First-principles data

formula; space group; system; theory; remark; result; observed
Y3ScO6; Cmc21, no. 36; -; r2SCAN+D3(BJ); -; "calculated widest gap near the Fermi level 4.303 eV; calculated gap between filled and empty levels 4.303 eV"; -
scheelite-type BaWO4; I41/a, no. 88; O_i[0] center, 24-atom cell; HISS; -; "calculated widest gap near the Fermi level 6.500 eV; calculated gap between filled and empty levels 6.500 eV"; -
Li2O; Pnma; Ir substituting for Li (3-fold site), 6.25% Ir; rVV10; -; "calculated widest gap near the Fermi level 2.314 eV; calculated gap between filled and empty levels 2.314 eV"; undoped Li2O (Fm-3m): band gap 8.0 eV (single crystal)
Hf3TiO8; Pm; Nb substituting for Hf (site 3 of 3), 1 in 12; PBE0; doubtful; calculated widest gap near the Fermi level 2.570 eV; -
Sn3O4; P21/c, no. 14; Mo_Sn center (3-fold site), 1 in 12; rVV10; -; "calculated widest gap near the Fermi level 0.553 eV; calculated gap between filled and empty levels 0.216 eV"; Sn3O4 (P21/c): band gap 2.61 eV (nanostructure, diffuse reflectance)
Zn2SiO4; I-42d, no. 122; -; HSE06; -; "calculated widest gap near the Fermi level 4.696 eV; calculated gap between filled and empty levels 4.696 eV"; Zn2SiO4 (willemite, R-3): band gap 5.4 eV
TlSnCl3; R-3, no. 148; Ga_Sn center, 1 in 6; HSE06; -; "calculated widest gap near the Fermi level 1.549 eV; calculated gap between filled and empty levels 1.274 eV; net spin moment of the cell 1 μB; largest spin moment on one atom 0.390 μB"; -
BaO3; Aea2, no. 41; P_O center (5-fold site), 4.17% P; HSE06; -; "calculated widest gap near the Fermi level 1.992 eV; calculated gap between filled and empty levels 1.992 eV; net spin moment of the cell 1 μB; largest spin moment on one atom 0.113 μB"; -
W3MoS5Te3; Pm, no. 6; -; HSE06; -; "calculated widest gap near the Fermi level 0.276 eV; calculated gap between filled and empty levels 0.276 eV"; -
FeCl3; P1; Te substituting for Cl (site 3 of 6), 1 in 24; HSEsol; -; "calculated widest gap near the Fermi level 0.979 eV; calculated gap between filled and empty levels 0.930 eV; net spin moment of the cell 1 μB; largest spin moment on one atom 3.954 μB"; -
In2Al3P3As2; Imm2; Sn substituting for Al (site 2 of 3), 1 in 15; r2SCAN+SOC; -; "calculated widest gap near the Fermi level 1.501 eV; calculated gap between filled and empty levels 0.000 eV"; -
CuSiO3; Pmma, no. 51; Ge_O center (2-fold site), 1 in 24; HSE06+D3(BJ); not the ground state; "calculated widest gap near the Fermi level 1.887 eV; calculated gap between filled and empty levels 1.887 eV; net spin moment of the cell 8 μB; largest spin moment on one atom 0.751 μB"; undoped CuSiO3 (dehydrated dioptase, R-3): band gap 3.52 eV (powder, 300 K, UV-VIS reflectance)
Ga4Al3P4As3; Cm, no. 8; O_i[0] center, 42-atom cell; HSE06; -; "calculated widest gap near the Fermi level 2.162 eV; calculated gap between filled and empty levels 2.162 eV"; -
Ca2Al2O5; Ima2; Zn substituting for Ca, 1 in 8; HSE06; -; "calculated widest gap near the Fermi level 4.980 eV; calculated gap between filled and empty levels 4.980 eV"; -
KCdCO3F; P-6c2, no. 188; V_F[0] center, 42-atom cell; HISS; -; "calculated widest gap near the Fermi level 3.697 eV; calculated gap between filled and empty levels 1.252 eV; net spin moment of the cell 1 μB; largest spin moment on one atom 0.059 μB"; undoped KCdCO3F (P-6m2): optical gap 5.46 eV (powder, UV-vis diffuse reflectance)
Sc5CuS8; F-43m; neutral Sc vacancy (6-fold site), 28-atom cell; RS-DDH; doubtful: the moment doesn't fit the electron count, so bands are partly filled on this k-mesh; "calculated widest gap near the Fermi level 1.159 eV; calculated gap between filled and empty levels 0.000 eV; net spin moment of the cell 2.5 μB; largest spin moment on one atom 0.373 μB"; -